When Ta3Ti3BSi2 (P-62m) (1 + 1 superlattice) is calculated with PET-OMAD-S (machine-learned potential), the bulk modulus is 171 GPa. When trigonal Mg6 O4 S1 Se1 (P-3m1, no. 164) ((2,2) superlattice) is calculated with DFT-PBE, the calculated band gap is 0.0 eV. When orthorhombic Bi2 Ca1 (Cmcm, no. 63) is calculated with MACE-MPA-0 (machine-learned potential), the volume is 32 Å³ per atom. When it is measured, the volume is 30.82 Å³/atom (diffraction). When rhombohedral Ba1 Hf1 O6 Sn1 Sr1 (R-3m, no. 166) ((2,2) superlattice) is calculated with DFT (LDA), the hole mass (harmonic mean over directions) is 1.110 m_e. We ran DFT (r2SCAN) on a sheet of MoTe2 and found that its electron affinity is 3.8 eV. We ran DFT (r2SCAN) on Pd2GeSi (Pmn21) and found that its density of states within about 0.4 eV of the Fermi level is 0.282 states/eV per atom. We ran DFT-PBE on trigonal Ir1 Pt1 (P-3m1, no. 164) ((4,4) superlattice) and found that its density of states within about 0.4 eV of the Fermi level is 1.449 states/eV per atom. We ran PBEsol+D3(BJ) on tetragonal ordered Al0.5Ga0.5P (P-4m2, no. 115) ((2,2) superlattice) and found that its volume is 20 Å³ per atom. We ran PET-OMat-S+D3(BJ) (machine-learned potential) on a sheet of Cl2 Mg1 (bilayer, 0° twist, Cl over deeper-lying Cl) and found that its binding energy of the two layers is 0.195 J/m². We ran RPBE on tetragonal Fe1 Ni1 Pt2 (P4/mmm, no. 123) and found that its magnetic moment is 1.2 μB per atom. When hexagonal La1 Zn2 (P6/mmm, no. 191) is calculated with MACE-MPA-0 (machine-learned potential), the volume is 23 Å³ per atom. Experiment gives La1 Zn2 (Imma) a volume of 23.00 Å³/atom (diffraction). When orthorhombic Hf1 Re2 V2 Zr1 (Imm2, no. 44) ((1,1) superlattice) is calculated with DFT-PBEsol, the density of states within about 0.4 eV of the Fermi level is 0.632 states/eV per atom.